Task: estimate the PET-OMAD-S+D3(BJ) (machine-learned potential) result for C2HgN2 (space group I-42d) (at 2 GPa) (remark: without LO-TO splitting).
Answer: top zone-centre optical mode 2240 cm-1
When C2HgN2 (I-42d) at ambient pressure is measured, the highest zone-centre phonon is 2194 cm⁻¹ (infrared spectroscopy).

Task: estimate the GGA-PBEsol result for LaLuScAg3 (space group No. 139) (remark: without LO-TO splitting).
Answer: top zone-centre optical mode 184 cm-1

Q: What does r2SCAN+D3(BJ) give for RhAlBr6 (space group No. 5) (remark: without LO-TO splitting)?
A: The top zone-centre optical mode is 311 cm-1.

Task: estimate the GGA-PBEsol result for AlSiCN (space group No. 156) ((11-20) biaxial strain, ε = +1.5%) (remark: without LO-TO splitting).
Answer: top zone-centre optical mode 778 cm-1

Q: What does r2SCAN+D3(BJ) give for AgBrCl (space group No. 11) (under uniaxial strain of +1% in the [010] direction) (remark: without LO-TO splitting)?
A: The top zone-centre optical mode is 239 cm-1.

Q: What does r²SCAN give for Mg2Ge2PBi3 (space group C2) (+6.75% shear strain between [001] and [010]) (remark: without LO-TO splitting)?
A: The top zone-centre optical mode is 348 cm-1.

Task: estimate the GGA-PBEsol result for Ni3PdCd8 (space group No. 221) (fixed Ni3PdIn8 cell) (remark: without LO-TO splitting).
Answer: top zone-centre optical mode 182 cm-1

Q: What does r²SCAN give for CuIn2AsTe2 (space group I-4m2) (remark: without LO-TO splitting)?
A: The top zone-centre optical mode is 207 cm-1.